MoSeTe [R3m], -1% biaxial strain in the (0001) plane | HSE06@PBE | calculated energy band gap: 0.97 eV
HfZr$_2$SiO$_8$ [Pmm2], fixed HfZr$_2$TiO$_8$ cell | AM05 | calculated energy band gap: 1.27 eV
PTO (PbTiO$_3$) [R3m] | PBEsol0 | calculated energy band gap: 3.99 eV
zinc silicon nitride (ZnSiN$_2$) [P3m1], at 6 gigapascals | GW (G0W0 from PBEsol) | calculated energy band gap: 1.99 eV
SrAl$_2$ZrO$_6$ [P4/mmm], at 8 gigapascals | DFT-PBE | calculated energy band gap: 1.76 eV
ordered Mo$_{0.5}$W$_{0.5}$Te$_2$ [P$\bar{6}$m2] | HSE06@PBE | calculated energy band gap: 1.12 eV
Nb3Cr2N5 [C2/m] | DFT-r2SCAN | calculated energy band gap: 0.00 eV
aluminium niobate (AlNbO$_4$) [Cmmm] | GW (G0W0 from PBE) | calculated energy band gap: 3.03 eV
Li$_2$AgIn [Fm$\bar{3}$m] | WC+SOC | calculated energy band gap: 0.00 eV
SnSSe [R3m] | revTPSS | calculated energy band gap: 0.00 eV; vs observed: SnSSe (alloy, P-3m1): band gap 1.59 eV (nanostructure, diffuse reflectance)
ordered GaTe$_{0.5}$S$_{0.5}$ [P4/mmm] | LDA+SOC | calculated energy band gap: 0.00 eV
ordered In$_{0.5}$Al$_{0.5}$P$_{0.5}$As$_{0.5}$ [P3m1] | GW (G0W0 from LDA) | calculated energy band gap: 0.86 eV